First-principles data

| compound | space group | case | theory | calculated bandgap [eV] | observed |
|---|---|---|---|---|---|
| SnPSe | #52 | ε_biax = -1% in the (001) plane | HSE06 | 2.01 | - |
| Fe2C | I4/mcm | at 8 GPa | r2SCAN | 0.00 | - |
| MgCd2SnS4 | #44 | - | HSE06 | 0.69 | - |
| Zn4BiSe2Cl | I4/mmm | - | HSE06 | 0.00 | - |
| Mn4Si7 | P-4c2 | - | HSE06 | 1.49 | band gap = 0.6 eV (from intrinsic conduction above 500 C, compositions MnSi1.73 to MnSi1.75) |
| Ag | - | ε_biax = +1.5% in the (110) plane | SCC-DFTB (tight binding) | 0.00 | unstrained Ag (Fm-3m): band gap = 0 eV (a metal, no gap) |
| CuPd3Au2Sn8 | Pm | - | AM05 | 0.00 | - |
| FeIr2Ga3 | #123 | lattice parameters set to FeCo2Ga3 values | HSE06 | 0.00 | - |
| CrSn3 | #139 | - | HISS | 0.00 | - |
| Bi2S3 | Pccn | +1.6% biaxial strain in the (001) plane | HSE06 | 2.49 | unstrained Bi2S3 (phase not stated): band gap = 1.3 eV (direct, approximate) |
| Fe5Co2Ni5 | #12 | shear strain of +1.12% between the [010] and [001] directions | HSEsol | 0.00 | - |
| Cd2LaInSi | #107 | lattice parameters set to Mg2LaInSi values | HSE06 | 0.00 | - |
| Ir4CuAuZn6 | #12 | Immm ordered phase | HSE06 | 0.00 | - |
| CSi7 | #121 | - | GLLB-SC | 0.80 | - |
| Ba2TlPCl2 | P-6m2 | -1.5% uniaxial strain along [1-100] | GW (G0W0 from LDA) | 1.40 | - |
| Co6BSn2 | #189 | - | PBEsol+DMFT | 0.00 | - |